## Nb3Hf (space group P-6m2, #187)
DFT (LDA) results
volume per atom: 18.3 Å^3/atom

## Al2PSb (space group P3m1, #156), uniaxial strain ε = -2% along [11-20]
DFT (PBEsol) results
volume per atom: 24.3 Å^3/atom

## AlV6Sb (space group Pm-3, #200)
DFT (PBE) results
volume per atom: 14.5 Å^3/atom

## Ta2SrNaO6 (space group Cmmm, #65), -2% biaxial strain parallel to (001)
PET-OMAD-S (machine-learned potential) results
volume per atom: 12.2 Å^3/atom

## Cd3Zn2Mg3S8 (space group Pm, #6)
DFT (LDA) results
volume per atom: 21.6 Å^3/atom

## rutile SnO2 (space group P42/mnm), +3% uniaxial strain along [001]
MS2 results
volume per atom: 12.2 Å^3/atom
experiment: unstrained SnO2 (P42/mnm): volume = 11.92 Å³/atom (diffraction)

## CdSrAsI (space group Pmm2, #25)
DFT (PBEsol) results
volume per atom: 40.6 Å^3/atom

## In2GaAlO6 (space group Cm), +1.5% uniaxial strain along [010]
DFT (LDA) results
volume per atom: 11.1 Å^3/atom

## Cd5S4Se (space group R3m, #160), +0.8% biaxial strain parallel to (10-10)
Stillinger-Weber (force field) results
volume per atom: 25.7 Å^3/atom

## tantalum disulfide (space group R-3m, #166), -1.5% biaxial strain parallel to (0001)
PBE+D3(BJ) results
volume per atom: 18.3 Å^3/atom
experiment: unstrained TaS2 (Fmm2): volume = 35.06 Å³/atom (diffraction)

## BiPb2ScO6 (space group Fm-3m, #225)
DFT (PBE) results
volume per atom: 14.6 Å^3/atom

## HfCrCN (space group P3m1)
DFT (PBE) results
volume per atom: 10.3 Å^3/atom

## W2GaCuO8 (space group C2/c, #15), +2% biaxial strain parallel to (100)
DFT (PBEsol) results
volume per atom: 10.9 Å^3/atom

## Ga2Cd3Pt3 (space group Pmm2, #25)
PET-OMat-S (machine-learned potential) results
volume per atom: 18.1 Å^3/atom

## KNiGeO4 (space group Cc)
PBE+U results
volume per atom: 16.4 Å^3/atom

## lanthanum lutetium oxide (space group P3m1, #156)
PBE+D3(BJ) results
volume per atom: 14.6 Å^3/atom